Simulation summary

Nb3Ni (321) surface (Pm-3n), treated as non-magnetic
functional: DFT-r2SCAN
work function: 3.83 eV

Y2MgZn3 (11-20) surface (P-3m1)
functional: DFT-r2SCAN
γ_surf: 1.18 J/m²

CaMg14MnO16 (P4/mmm)
functional: r2SCAN+U
remark: without scattering by spins
BTE-calculated LTC along the a axis at 300 K using r2SCAN+U: 18.75 W m-1 K-1
κ_lat,b (300 K, BTE, r²SCAN+U): 18.75 W m-1 K-1
c-axis lattice thermal conductivity at 300 K from the Boltzmann transport equation with r2SCAN+U: 19.56 W m-1 K-1
maximum directional κL at 300 K from the r2SCAN+U phonon Boltzmann transport equation: 19.56 W m-1 K-1
r2SCAN+U BTE mean phonon thermal conductivity at 300 K neglecting phonon-isotope scattering: 19.47 W m-1 K-1

(NO2)PtF6 (Cmmm)
functional: optB86b-vdW
crystallographic density Dx: 4.50 g cm⁻³
E_hull (compound itself excluded from the hull): -78 meV per atom

calcium cyanamide (R-3m)
functional: DFT-r2SCAN
bulk modulus: 75 GPa

Li4MnGeO6 (C2)
functional: r2SCAN+U
calculated VBM–CBM gap: 3.12 eV

MoSi2-type OsAl2
functional: DFT-r2SCAN
modulus of rigidity (G): 157 GPa
modulus of elasticity: 376 GPa

ZrHSe (P-6m2)
functional: r2SCAN+rVV10
formation energy: -1.04 eV/atom

EuLu2O4 (Pnma)
functional: DFT-r2SCAN
remark: the magnetic order is undecided
net spin moment: 0.00 μB/atom
expt.: saturation moment per atom = 1 μB (powder, in a saturating field, 1.8 K, SQUID magnetization to 5 T)

BaAl2Ti2O8 (P-3)
functional: DFT-r2SCAN
formation energy: -3.30 eV/atom

Zr2TaTe6 (C2/m)
functional: vdW-DF3-opt2
mean atomic volume: 28.4 Å³ per atom

1T-silicon ditelluride (01-13) surface
functional: r2SCAN+rVV10
work function: 4.92 eV

YNiSb (F-43m)
functional: AMSET without the carriers' screening of phonons (r2SCAN's bands fitted to HSE06's, with spin-orbit coupling)
electron mobility at 600 K (AMSET): 105 cm²/Vs
AMSET-calculated power factor (PF) at 600 K, maximised over electron concentration: 131.1 μW/(cm K²)
AMSET thermopower at n = 10¹⁹ cm⁻³ and T = 600 K: -438 μV K⁻¹
maximum n-type thermoelectric figure of merit at 600 K for an assumed κL: 2.53
AMSET electron mobility along the second-best axis at 600 K: 105 cm²/Vs
inverse electron lifetime due to polar phonons in the impurity-free crystal at 600 K: 29.7 per ps

BaYCuTe3 (010) surface (Cmcm)
functional: r2SCAN+rVV10
γ_surf: 0.61 J/m²

Ti2TaCo (Fm-3m)
functional: r2SCAN+rVV10
Drude plasma frequency for E ∥ a: 4.75 eV
plasma frequency along the b axis: 4.75 eV
plasma frequency for light polarized along c: 4.75 eV
maximum plasma frequency over all directions: 4.75 eV

YMn8Fe4 (Cm)
functional: DFT-r2SCAN
formation energy: 0.03 eV/atom

BaBi2O6 (P-31m)
functional: G0W0 with spin-orbit coupling
calculated VBM–CBM gap: 3.37 eV
expt.: optical gap = 2.6 eV (diffuse reflectance)

lithium tetrachlorozincate (Pnma)
functional: DFT-HSE06
calculated direct band gap: 6.27 eV

Pa2ZnAl3 (P63/mmc)
functional: DFT-r2SCAN
hyperbolic bandwidth: 0.00 eV
CIE 1976 a,b chroma: 3
L*: 81
a* value: 2
b* color value (+ yellow, − blue): 2
minimum plasma energy over polarizations: 2.94 eV

NaDyS2 (R-3m)
functional: DFT-HSE06
remark: 4f levels left out
calculated VBM–CBM gap: 3.16 eV

Zr3AlN (Cmcm)
functional: DFT-r2SCAN
crystallographic density Dx: 5.97 g cm⁻³
E_hull (compound itself excluded from the hull): -44 meV per atom
cohesive energy: 6.19 eV/atom
density of states at the Fermi energy: 0.51 per eV per atom

La9Co2In3 (P-3m1)
functional: DFT-r2SCAN
net spin moment: 0.00 μB/atom

CdBeS2 (Pna21)
functional: HSE06, on the structure from r2SCAN, of the electrons alone, at long wavelengths
HSE06-calculated refractive-index anisotropy Δn: 0.051
n_HSE06: 2.270

YAl2Ge2 (P-3m1)
functional: r2SCAN, from the Fermi surface
average plasma frequency ωp: 4.83 eV